First-principles data

| Formula | Symmetry | System | Method | Remark | Result | measured |
|---|---|---|---|---|---|---|
| monoclinic Al₂NiCo | No. 4 | - | MEAM (force field) | - | volume 12.5 Å³/atom | - |
| rock-salt indium(II) telluride | - | neutral vacancy on the indium sublattice, In-rich environment, 32 atoms per supercell | PBE | doubtful: it includes the strain energy of another functional's geometry | defect formation enthalpy ΔH_f 0.22 eV | - |
| tetragonal tungsten silicide | No. 139 | - | PBEsol | - | ΔH_f -0.45 eV atom⁻¹ | formation enthalpy -91.5 kJ/mol (tetragonal) |
| rock-salt scandium mononitride | No. 225 | neutral nitrogen self-interstitial, Sc-rich environment, 32 atoms per supercell | PBE | - | defect formation enthalpy ΔH_f 7.88 eV | - |
| Li2O | R-3m | under +1.6% of biaxial strain in the (111) plane | PBE | - | theoretical maximum bandgap in the neighbourhood of the Fermi energy 4.945 eV; theoretical E_gap (HOMO-LUMO) 4.945 eV | unstrained Li2O (Fm-3m): band gap 8.0 eV |
| monoclinic PtSnS₂Se₂ | No. 10 | - | r2SCAN+rVV10 | - | volume 22.7 Å³/atom | - |
| monoclinic Si₄C₃Ge | No. 6 | boron dopant on a carbon site (site 3 of 3), 8.33% B substitution | LDA | - | N(E) within ~0.4 eV of E_F 0.088 states/eV per atom | - |
| trigonal ZnCdMgS₃ | No. 156 | tellurium dopant on a sulfur site (next to 3 Cd and 3 Zn), 1-in-12 replacement | PBEsol | - | unit-cell parameter a 3.717 Å; lattice parameter c 9.148 Å; ⟨d_NN⟩ (dopant site, 6-fold coordination) 2.763 Å; relative change in volume per atom 3.652 % | - |